First-principles data

1. monoclinic Ga2AlP2As [No. 8]: PET-OMAD-S (machine-learned potential) lowest optical phonon frequency at Γ (imaginary shown as negative) 61.09 cm-1
2. CdI2-type SiS2 [P-3m1]: rev-vdW-DF2 atomic volume 18.3 A^3/atom; vs measured: SiS2 (I-42d): volume 21.34 Å³/atom (diffraction)
3. rhombohedral InAlS3 [No. 160], (0001)-plane biaxial strain: +2.25%, cell clamped out of plane: r2SCAN+D3(BJ) mean distance to the closest neighbouring atom 2.365 angstrom, minimum distance from In to its nearest neighbors 2.540 angstrom, longest In–neighbour distance in the first coordination sphere 2.733 angstrom
4. hexagonal LaTi3 [No. 187]: SevenNet-l3i5 (machine-learned potential) (remark: without LO-TO splitting) top zone-centre optical mode 211 cm-1
5. Cs4AuBr2Cl [P2/m]: PBEsol atomic volume 44.7 A^3/atom
6. cubic LiZrIrSi [No. 216]: PET-OMat-S (machine-learned potential) lowest optical phonon frequency at Γ (imaginary shown as negative) 185.2 cm-1, average lattice thermal conductivity at 300 K 8.973 W/m·K, isotropic average of the lattice thermal conductivity tensor at 300 K in the absence of isotopic disorder 9.187 W/m·K
7. tetragonal RbZn4P2As [No. 123]: r2SCAN electron band mass 0.22 m_e
8. triclinic AsF4 [No. 1]: evGW0@r2SCAN calculated band gap 9.02 eV
9. cubic TiAg2Al [No. 225]: PET-OMAD-S (machine-learned potential) atomic volume 16.1 A^3/atom
10. monoclinic Ir4Sb3AsTe4 [No. 8]: PBEsol polycrystalline P-wave velocity 4.652 km/s, transverse sound velocity v_t of the polycrystalline aggregate 2.618 km/s, Debye temperature from elastic constants 308.6 K
11. orthorhombic NbTi3C4 [No. 47]: r2SCAN bulk resistivity at room temperature 16.5 μΩ·cm
12. tetragonal Hf2Au2InGa [No. 115]: HSE12 atomic volume 21.1 A^3/atom
13. LaAgGa6 [P4/mmm]: SOGGA11 DOS within ~0.2 eV of E_F 0.259 states/eV per atom
14. antifluorite sodium selenide: PBEsol a-axis length 6.767 angstrom, calculated density 2.678 g/cc, mean distance to the closest neighbouring atom 2.930 angstrom, mean separation ⟨d⟩ between sodium and its 4 closest neighbors 2.930 angstrom; vs measured: a = 6.823 Å (antifluorite), density 2.61 g/cm³ (fluorite, X-ray)
15. orthorhombic BeZnTe2 [No. 26]: PET-OMAD-S+D3(BJ) (machine-learned potential) lowest optical phonon frequency at Γ (imaginary shown as negative) 45.40 cm-1, average lattice thermal conductivity at 300 K 20.16 W/m·K, isotropic average of the lattice thermal conductivity tensor at 300 K in the absence of isotopic disorder 21.41 W/m·K
16. Ba2ZrPbO6 [Fm-3m], -0.5% uniaxial strain along [111]: WC strain energy 0.230 meV/atom, uniaxial stress (tension positive) -0.955 GPa
17. α-Sr2VO4: r2SCAN+rVV10 DOS within ~0.2 eV of E_F 0.281 states/eV per atom, spin polarization near the Fermi level 96.42 %, largest local magnetic moment (spin contribution) 0.993 μB
18. orthorhombic SnPbGe4 [No. 44], +6.75% shear deformation between [010] and [100]: HSE06 DOS within ~0.2 eV of E_F 0.104 states/eV per atom, strain energy 9.360 meV/atom, shear stress component 1.599 GPa
19. D022 NbNi3: SG4 atomic volume 11.9 A^3/atom; vs measured: volume 12.14 Å³/atom (diffraction)
20. hexagonal BaSr2BPO3 [No. 186]: r2SCAN+D3(BJ) electron band mass 1.87 m_e
21. rhombohedral Al4BAs3Sb2 [No. 160]: PET-OMat-S (machine-learned potential) atomic volume 24.3 A^3/atom
22. orthorhombic manganese(II) telluride [No. 36], [100] axis strained uniaxially by +1.6%: HSE06 largest normal-mode wavenumber at the simulation cell's Brillouin-zone center 188.2 cm-1, largest local magnetic moment (spin contribution) 4.621 μB, strain energy 0.924 meV/atom, uniaxial stress (tension positive) 0.573 GPa; vs measured: unstrained MnTe (NiAs type, P63/mmc): ordered moment 5 μB (for Mn)
23. tetragonal VW2 [No. 139]: BEEF-vdW calculated band gap 0.00 eV
24. tetragonal TiRh4 [No. 139]: HSE06 lowest optical phonon frequency at Γ (imaginary shown as negative) 22.00 cm-1
25. monoclinic InGaSe2Te [No. 8], (001) plane strained biaxially by -2.25%: rVV10 strain energy 8.659 meV/atom, average in-plane stress (σ_xx + σ_yy)/2 (tensile > 0) -2.131 GPa
26. monoclinic Rh10SnPb [No. 12], [100] axis strained uniaxially by -1%: PET-OMat-S (machine-learned potential) strain energy 0.897 meV/atom, uniaxial stress (tension positive) -1.887 GPa
27. hexagonal MgCdZnTe3 [No. 186]: r2SCAN hole conductivity effective mass (directional harmonic mean) 0.339 m_e
28. cubic CaMgAgY [No. 216]: HSE06 DOS within ~0.2 eV of E_F 0.631 states/eV per atom, average Fermi velocity 5.575 10⁵ m/s
29. orthorhombic Ba2Bi2O7 [No. 74]: SevenNet-l3i5 (machine-learned potential) (remark: without LO-TO splitting) top zone-centre optical mode 584 cm-1
30. trigonal La3Te2S [No. 164], at 4 gigapascals: LDA atomic volume 27.7 A^3/atom
31. Ta2NbAsP2 [Amm2], -3% uniaxial strain along [001], other dimensions held: HSE06 (remark: without LO-TO splitting) top zone-centre optical mode 398 cm-1
32. SrMg6In2 [P4/mmm]: TM DOS within ~0.4 eV of E_F 0.418 states/eV per atom